First-principles data

* SrAgPdSi2 (I-4m2): r²SCAN+SOC atomic volume 19.2 Å3/atom
* La$_2$PdCu (P4/mmm): GGA-PBEsol atomic volume 23.3 Å3/atom
* Ga$_2$SbS$_4$ (I4/m), +0.8% biaxial strain in the (001) plane: MACE-MPA-0 (machine-learned potential) atomic volume 25.9 Å3/atom
* Al$_4$InP$_3$Se$_3$ (Pmm2): r²SCAN+D3(BJ)-ATM atomic volume 23.3 Å3/atom
* LuRhH$_6$ (R$\bar{3}$m): DFT-LDA atomic volume 7.4 Å3/atom
* berndtite (SnS$_2$) (P$\bar{3}$m1), -0.8% uniaxial strain along [11-20]: r²SCAN+rVV10 atomic volume 23.0 Å3/atom
* Ru$_2$CuAl$_3$ (Cmmm), at 2.5 GPa: PET-OMAD-S (machine-learned potential) atomic volume 12.8 Å3/atom
* WN (Pm-3m), +1% biaxial strain in the (001) plane: r²SCAN atomic volume 11.7 Å3/atom; vs experiment: unstrained WN (P-6m2): volume = 10.23 Å³/atom (diffraction)
* IBr3 (P-1): SCAN+rVV10 atomic volume 34.2 Å3/atom
* TiRuNi$_2$ (P4/mmm): OFR2 atomic volume 12.2 Å3/atom
* Cu$_3$SbSe$_4$ (I$\bar{4}$2m): HSE atomic volume 22.9 Å3/atom; vs experiment: volume = 22.59 Å³/atom (diffraction)
* RbO$_3$Cl (P2$_1$/m): r²SCAN atomic volume 19.0 Å3/atom; vs experiment: RbO3Cl (R3m): volume = 17.51 Å³/atom (diffraction)
* Sr$_2$SiSe$_5$ (Cm): GGA-PBEsol atomic volume 27.3 Å3/atom
* Cd$_2$Zn$_2$SSe$_3$ (Amm2): PET-MAD-S 1.6 (machine-learned potential) atomic volume 24.8 Å3/atom
* Ti$_2$Fe$_3$S$_4$ (Cm): GGA-PBEsol atomic volume 14.0 Å3/atom
* LiRbTe (F$\bar{4}$3m): GGA-PBEsol atomic volume 38.4 Å3/atom